rubidium mercury scandium telluride RbHg₂ScTe₄ (I222) | vdW-DF-cx (remark: doubtful: it includes the strain energy of another functional's geometry) | enthalpy of formation: -0.59 eV per atom
potassium barium bismuth oxide KBa₂BiO₅ (Immm), biaxially strained by -0.5% in the (010) plane | LDA (remark: doubtful) | hole effective mass mh* harmonically averaged over directions: 1.720 m_e
cerium zinc nitride Ce₃ZnN (P4/mmm), constrained to the La₃ZnN lattice | GGA-PBEsol | mean density of states in a window of roughly ±0.2 eV centred on EF: 3.290 states/eV per atom | spin polarisation of the electronic states near the Fermi level: 28.05 % | Hill shear modulus: 25.08 GPa | Young's modulus E in the Hill approximation: 59.90 GPa | elastic tensor component C11: 68.61 GPa | elastic tensor component C12: 12.04 GPa
ordered Hf₀.₅Ti₀.₅Te₂ (P2/m) | r²SCAN+rVV10 | mean density of states in a window of roughly ±0.2 eV centred on EF: 0.306 states/eV per atom
Nb₂Fe₃Co intermetallic (P6₃/mmc) | MACE-MPA-0 (machine-learned potential) | volume per atom: 13.2 Å³ per atom
TiCuPd intermetallic (P6/mmm) | PET-OMAD-S (machine-learned potential) | volume per atom: 14.1 Å³ per atom
NbTi₂Si₂C₅ (P3m1) | r²SCAN | incompressibility: 189 GPa
baddeleyite-type TiO₂ | GGA-PBEsol | enthalpy of formation: -3.14 eV per atom [measured: TiO2 (P42/mnm): formation enthalpy -943.9 kJ/mol (298 K, CODATA review of thermochemical data)]